monoclinic Cu2MnSiS3Te (Cm) / r2SCAN (remark: not the ground state) / electron band mass: 1.38 m_0
monoclinic CsKAuP (P21/m), 2 GPa / PBEsol / volume per atom: 28 Å3/atom
monoclinic Li2SiSeS2 (Cc) / LDA (remark: doubtful: it includes the strain energy of another functional's geometry) / heat of formation: -1.1 eV/atom
AlZr2Ti (P4/mmm) / r2SCAN / electrical resistivity at 300 K: 55 micro-ohm cm
orthorhombic BeCdSeTe (Pmm2) / PBEsol / volume per atom: 25 Å3/atom
hexagonal BaPd2Cu3 (P6/mmm) / r2SCAN+SOC / volume per atom: 18 Å3/atom
cubic MgYCo4 (F-43m) / r2SCAN (remark: without LO-TO splitting) / maximum zone-center phonon frequency (no LO-TO splitting): 275 cm-1
monoclinic AsS (C2/m) / rVV10 / volume per atom: 24 Å3/atom [measured: AsS (P21/c): volume = 24.91 Å³/atom (293 K, diffraction)]
trigonal Zr2SSeTe2 (P3m1), 1 GPa / HSE06+D3(BJ) / DOS near E_F (about ±0.2 eV): 0.130 states/eV per atom
hexagonal YCo3B2 (P6/mmm), fixed ScCo3B2 cell / LDA / DOS near E_F (about ±0.2 eV): 0.510 states/eV per atom / largest local magnetic moment (spin contribution): 0.000 μB
orthorhombic AuAg3 (Fmmm) / r2SCAN / DOS near E_F (about ±0.4 eV): 0.255 states/eV per atom
HfPdNiGa (F-43m) / r2SCAN (remark: without LO-TO splitting) / maximum zone-center phonon frequency (no LO-TO splitting): 168 cm-1